{"compound": "cubic Se", "space_group": "Pm-3m, cubic", "method": "vdW-DF-cx", "calculated band gap [eV]": 0.00, "observed": "Se (trigonal): band gap 1.85 eV (at low temperature)"}
{"compound": "InGa3Sb4", "space_group": "R3m", "method": "DFT (r2SCAN)", "remark": "without LO-TO splitting", "highest optical phonon frequency at Γ [cm⁻¹]": 219}
{"compound": "rhombohedral ordered AlP0.5As0.5", "space_group": "R3m, rhombohedral", "method": "DFT (LDA)", "reciprocal of the direction-averaged inverse hole effective mass [mₑ]": 0.264}
{"compound": "monoclinic scandium indium nitride Sc5In2N7", "space_group": "C2/m, monoclinic", "system": "(001) in-plane biaxial strain of -2.25%", "method": "DFT (r2SCAN)", "electron band mass [mₑ]": 0.41}
{"compound": "trigonal MgGeN2", "space_group": "P3m1, trigonal", "method": "GW (G0W0 from PBE)", "calculated band gap [eV]": 1.00, "observed": "MgGeN2 (Pna21): band gap 4.28 eV (film, optical transmittance)"}
{"compound": "trigonal HfSi3O8", "space_group": "P3, trigonal", "method": "DFT (PBEsol)", "reciprocal of the direction-averaged inverse hole effective mass [mₑ]": 1.536}
{"compound": "rutile VO2", "space_group": "P42/mnm", "method": "DFT (PBE)", "remark": "doubtful: it includes the strain energy of another functional's geometry", "ΔEf [eV per atom]": -2.36, "observed": "formation enthalpy -713 kJ/mol, or -2.46 eV/atom (tetragonal)"}
{"compound": "trigonal SnSi5C6", "space_group": "P3m1, trigonal", "method": "DFT (PBEsol)", "calculated band gap [eV]": 0.80}
{"compound": "tetragonal HfSi5N8", "space_group": "I-4, tetragonal", "system": "cell parameters taken from HfGe5N8", "method": "HSE06@PBE", "calculated lowest direct band-gap energy E_dir [eV]": 3.655}
{"compound": "CdZnW2O8", "space_group": "P2", "system": "+3% biaxial strain in the (100) plane", "method": "DFT (PBE)", "remark": "doubtful", "electron band mass [mₑ]": 2.19}
{"compound": "triclinic FeC2N2S2", "space_group": "P-1, triclinic", "system": "(001) in-plane biaxial strain of -1.6%", "method": "rVV10", "lattice parameter a [Å]": 3.606, "unit-cell parameter b [Å]": 5.346, "unit-cell parameter c [Å]": 5.935, "ρ [g/cm³]": 2.663, "average nearest-neighbour interatomic distance [Å]": 1.413, "min. C–1NN distance [Å]": 1.174}
{"compound": "Au3Ag2In2Sn3", "space_group": "Pm", "method": "SevenNet-l3i5 (machine-learned potential)", "ΔEf [eV per atom]": -0.06}